## monoclinic intermetallic Fe3Pt (space group P2/m)
BEEF-vdW results
remark: without LO-TO splitting
ω_max(Γ): 267 cm^-1

## rhombohedral barium lanthanum ruthenium oxide Ba2LaRuO6 (space group R-3), -0.8% uniaxial strain along [1-100]
PBEsol+DMFT results
maximum PM-phase persistent d-shell moment: 2.383 Bohr magnetons
largest instantaneous d-electron local moment: 2.697 Bohr magnetons

## tetragonal K2MnCl4Br2 (space group I4/mmm), -1.2% uniaxial strain along [001]
PBEsol results
mean lateral strain ε_lat: 0.452 %

## ZrTiZnGa (space group I-4m2)
PBEsol+DMFT results
maximum PM-phase persistent d-shell moment: 0.318 Bohr magnetons
largest instantaneous d-electron local moment: 1.684 Bohr magnetons
ratio of the quasiparticle effective mass to the band mass: 1.197

## tetragonal lithium copper oxide Li2Cu2O3 (space group I41/amd)
r2SCAN results
remark: doubtful
density of states within about 0.4 eV of the Fermi energy: 0.438 states/eV per atom

## tetragonal ZnBiNO (space group P4/nmm), at 12 GPa
r²SCAN-L results
calculated minimum direct band gap: 0.952 eV

## tetragonal sodium manganese tin selenide Na2MnSnSe4 (space group I-4), +2.4% uniaxial strain along [001], other dimensions held
PBEsol results
magnetization M: 0.00 μB/atom

## rhombohedral intermetallic Hf2Mn3Fe (space group R-3m), +0.75% biaxial strain in the (10-10) plane
SevenNet-l3i5 (machine-learned potential) results
E_strain: 0.909 meV atom⁻¹
mean in-plane stress (negative in compression): 1.315 GPa

## cubic manganese iridium germanide MnIr2Ge (space group Fm-3m)
AM05 results
magnetization M: 1.24 μB/atom

## orthorhombic intermetallic Mn3Co4Al (space group Cmcm)
r2SCAN results
formation energy: -0.27 eV/atom

## rhombohedral sodium terbium telluride NaTbTe2 (space group R-3m)
PBEsol results
crystal density: 5.862 g/cm3
average nearest-neighbor distance ⟨d_NN⟩: 3.107 Å
lattice constant a: 4.390 Å
c-axis lattice parameter: 22.25 Å
mean bond length between the Te site and its 6 nearest neighbours: 3.142 Å
observed: a = 4.411, c = 22.456 Å (alpha-NaFeO2 type, rhombohedral, 300 K, synchrotron powder XRD)

## Ru2NiSnSi2 (space group P4/mmm)
LAK results
calculated energy band gap: 0.00 eV